First-principles data

Experiment gives HgS (F-43m) a volume of 25.05 Å³/atom (diffraction). CHGNet 0.3.0 (machine-learned potential) gives NaCl-type HgS a V/N of 21.7 Å^3/atom.
SevenNet-l3i5 (machine-learned potential) predicts that CaCo2SiGe (I4mm) has a bulk modulus B0 of 100 GPa.
SevenNet-l3i5 (machine-learned potential) gives ZrNi2SiGe (I4mm) (1 + 1 superlattice) a bulk modulus B0 of 156 GPa.
AM05 predicts that HgCdSTe (R3m) has a theoretical Eg of 0.00 eV.
r2SCAN+rVV10 predicts that a 2D slab of TaSe2 (two layers, turned 180°, Se over Se) has an electron work function of 4.81 eV.
LDA (VWN) predicts that 1T-NbTe2 (P-3m1) has a mean density of states in a window of roughly ±0.4 eV centred on EF of 0.622 states/eV per atom.
DFT (LDA) gives Zr2Co (I4/mmm) a mean density of states in a window of roughly ±0.4 eV centred on EF of 1.310 states/eV per atom, a near-EF spin polarization of -4.18 % and a maximum site-projected spin moment of 0.265 μB.
DFT (r2SCAN) predicts that HfZrTiRuN4 (P2/m) (1 + 1 superlattice) has a mean Ti–neighbor distance (6 nearest neighbors) of 2.199 Å and a mean Ru–neighbor distance (6 nearest neighbors) of 2.198 Å.
WC gives BaLa2Co (R3m) a mean density of states in a window of roughly ±0.4 eV centred on EF of 1.012 states/eV per atom.
WC predicts that Ca2GeSiN4 (I-4) (remark: doubtful: it includes the strain energy of another functional's geometry) has a ΔEf of -1.25 eV atom⁻¹.
mBJ gives Mg3ZnSe2S2 (Pm) (2 + 2 superlattice) a strong optical absorption onset E_onset at 10 μm⁻¹ of 4.801 eV, an optical reflectance for 589 nm light of 12.26 %, a refractive index at 589 nm of 2.077, an extinction coefficient at 589 nm of 0.000, a refractive index at 193 nm of 2.864 and an extinction coefficient at 193 nm of 1.175.
r2SCAN+rVV10 gives ZrSe2 (R3m) a bulk modulus B0 of 36 GPa.